First-principles data

- Ag₃SiP₇ in P2₁/m: LDA (remark: doubtful: the gap is so narrow that the bands may be inverted) electron effective mass m* 0.31 m0
- FeNiCdZn in Pmm2, +2.4% (001) biaxial strain: LDA calculated bandgap energy 0.00 eV
- CuCNO in R3m: PBEsol mass per unit volume 3.681 g/cm³, average nearest-neighbour interatomic distance 1.350 Å, unit cell dimension a 3.174 Å, c 16.37 Å, O-site bond distance averaged over the first neighbor shell 1.260 Å
- Cd₄SnSiO₈ in I-4, +0.75% uniaxial strain parallel to [001]: HSE06@PBE calculated lowest direct bandgap 2.477 eV
- monoclinic Ga₂S₃: LDA average volume per atom 20.5 Å3/atom [experiment: volume 21.34 Å³/atom (294 K, diffraction)]
- rocksalt ScSb: LDA unit cell dimension a 5.753 Å, mass per unit volume 5.816 g/cm³, average nearest-neighbour interatomic distance 2.877 Å [experiment: a = 5.859 Å (NaCl type)]
- NbW in Pm-3m: PBE DOS near E_F (about ±0.2 eV) 0.620 states/eV per atom, avg. Fermi velocity v_F 7.783 10⁵ m/s
- Sr₂HfPbO₆ in I4/m: PBE (remark: doubtful: it includes the strain energy of another functional's geometry) E_f -2.51 eV atom⁻¹
- Ba₂PbSn₃O₉ in P4/mmm: PBE electron effective mass m* 0.18 m0
- InGaSb2 in P3m1, +4.5% shear strain between [11-20] and [1-100]: PET-MAD-S 1.6 (machine-learned potential) strain-induced change in total energy 4.966 meV atom⁻¹, tangential stress 1.097 GPa
- LiBiO2 in P63/mmc: SevenNet-l3i5 (machine-learned potential) elastic constant C44 3.24 GPa
- gamma-TiAl in P4/mmm, +2% uniaxial strain parallel to [100]: PBEsol lowest zone-center optical phonon frequency (negative if imaginary) 271.4 1/cm
- PbSiC₂ in Pmm2: PBEsol mass per unit volume 7.078 g/cm³, average nearest-neighbour interatomic distance 1.892 Å, unit cell dimension a 2.672 Å, cell length b 3.117 Å, c 7.304 Å, average Pb-site bond length (2 nearest neighbors) 2.546 Å
- Ti3Co3GeSi2 in P-6: MACE-MPA-0 (machine-learned potential) lowest zone-center optical phonon frequency (negative if imaginary) 96.62 1/cm
- Hf₅WN₆ in P4/mmm: PBE DOS near E_F (about ±0.4 eV) 0.368 states/eV per atom
- PtCoO₂ in R-3m: PBEsol (remark: doubtful) DOS near E_F (about ±0.2 eV) 0.166 states/eV per atom, avg. Fermi velocity v_F 6.384 10⁵ m/s
- Al4Se3S, sheet: PBE+D3(BJ) (remark: doubtful) electron affinity χ 4.06 eV
- hcp Mg, +2.25% strain along the [11-20] axis, no transverse cell relaxation: PBEsol average nearest-neighbour interatomic distance 3.168 Å, min. Mg–1NN distance 3.168 Å, d_max from Mg to its first coordination shell 3.252 Å
- CaMnPb in P4/nmm: LDA (remark: not the ground state) DOS near E_F (about ±0.2 eV) 0.846 states/eV per atom, spin polarization P close to the Fermi level -37.44 %, maximum spin magnetic moment on a single atom 4.051 Bohr magnetons
- Ba₂PbGeF₁₂ in C2/m, -4.5% uniaxial strain parallel to [010]: HSE06@PBE calculated bandgap energy 5.53 eV
- Sc₂AlGaSiO₈ in Cm, +1% (010) biaxial strain: LDA calculated lowest direct bandgap 3.569 eV
- Hf₂GeSiO₈ in Cmm2: PBEsol polycrystalline transverse sound velocity 4.035 km/s, θ_D^el 611.8 K
- HfVSe₄ in P4/mmm: PBE net magnetization 0.33 μB per atom
- Mn2ZrTiO6 in R3, +1.5% uniaxial strain along [1-100]: rigid-ion Morse (force field) average volume per atom 12.0 Å3/atom
- Ni₃Au₃Sn₂ in R-3m: PET-OMat-S (machine-learned potential) average volume per atom 16.7 Å3/atom
- CsZnFeF₆ in Imma: PBE+U maximum spin magnetic moment on a single atom 4.420 Bohr magnetons
- hcp Cu in P63/mmc, +3% biaxial strain in the (11-20) plane: MEAM (force field) lowest zone-center optical phonon frequency (negative if imaginary) 92.80 1/cm
- InAl₂F₉ in P4/mmm, at 3 GPa: HSE06 calculated lowest direct bandgap 7.965 eV
- TiCoAgAl in P4mm, -2.4% (001) biaxial strain: EAM (force field) (remark: doubtful: it relaxed to a cell whose proportions differ from the given one's by over 8%) lowest zone-center optical phonon frequency (negative if imaginary) 86.15 1/cm
- TiSnS₄ in Imma, -1% uniaxial strain parallel to [010]: PBE d_max from Ti to its first coordination shell 2.499 Å, mean transverse normal strain 0.253 %
- Zn₂SiO₄ phase II: HSE06@PBE calculated bandgap energy 4.70 eV [experiment: Zn2SiO4 (willemite, R-3): band gap 5.4 eV]
- HfTiSi₂ in P2₁/m, +2% (100) biaxial strain: PBEsol DOS near E_F (about ±0.2 eV) 0.292 states/eV per atom, strain-induced change in total energy 12.42 meV atom⁻¹, ⟨σ_∥⟩ (tension positive) 5.987 GPa